DFT results

Q: What does vdW-DF-cx give for Co3CuInSn (space group P3m1)?
A: The computed energy gap is 0.00 eV.

Q: What does r2SCAN give for Mg2Au2Ga (space group Immm, #71)?
A: The atomic volume is 18.7 A^3/atom.

Task: estimate the PBEsol result for B2 cobalt monoaluminide.
Answer: elastic tensor component C44 152.8 GPa, ν (Hill average) 0.246, longitudinal sound velocity v_l (polycrystalline) 7.458 km s⁻¹, polycrystalline shear wave velocity 4.330 km s⁻¹ and Debye temperature from elastic constants 638.5 K
Experimentally, it has a Debye temperature of 630 K (calorimetric, adiabatic low-temperature calorimetry).

Q: What does mBJ give for Al2PAs (space group Pmn21, #31) (under uniaxial strain of +2.4% in the [010] direction)?
A: The computed smallest direct gap is 2.324 eV.

Q: What does PET-MAD-S 1.6 (machine-learned potential) give for B4NP2As (space group P3m1, #156)?
A: The ΔE_f is -0.15 eV per atom.

Task: estimate the r2SCAN result for Lu3TlC (space group Pm-3m, #221).
Answer: bulk modulus B_0 95 GPa

Q: What does PBEsol give for MnCo2Pd9 (space group P4/mmm, #123)?
A: The atomic volume is 13.9 A^3/atom.

Task: estimate the PBEsol result for Ti2NbVO8 (space group P2/m, #10) (under biaxial strain of +0.5% in the (001) plane).
Answer: atomic volume 10.7 A^3/atom